We ran r2SCAN+D4 on antimonselite (antimony selenide) and found that its bulk modulus B0 is 24 GPa. Experimentally, it has a bulk modulus of 32.7 GPa (powder, pressure-volume equation of state). We ran r2SCAN+rVV10 on Bi2Ca3O (010) [#55] and found that its E_vac − EF is 2.15 eV. When Li2SrSiO4 [P3121] is calculated with r2SCAN+rVV10, the theoretical band gap Eg is 5.32 eV. We ran r2SCAN+rVV10 on NiSbYb half-Heusler and found that its V/N is 20.7 Å³ per atom. When it is measured, the volume is 20.23 Å³/atom (diffraction). When Ba5Au2O8 [I4/mmm] is calculated with HSE, the theoretical smallest valence-to-conduction band separation at the same k-point is 2.85 eV and the theoretical energy gap including spin-orbit interaction is 2.86 eV. When a neutral missing antimony atom in S2Sb [#12] is calculated with r2SCAN+rVV10, the net moment change per monovacancy (ΔM_vac) is 0.00 μ_B. We ran HSE on AgHg2BS4 [I-4] and found that its theoretical band gap Eg is 1.31 eV. We ran r²SCAN on TaNiAl [F-43m] and found that its D_calc is 9.39 g/cm^3 and its E_coh is 5.78 eV per atom.